Calculated properties

When AlB2-type CrB2 (P6/mmm) is calculated with optB86b-vdW, the DOS within ~0.4 eV of EF is 0.756 states/eV per atom, the spin polarization near the Fermi level is 43.64 % and the maximum local spin moment is 0.604 Bohr magnetons. Experiment gives it an ordered moment of 0.5 μB (for Cr, in a cycloidal order, by neutron scattering, on a very thin sample).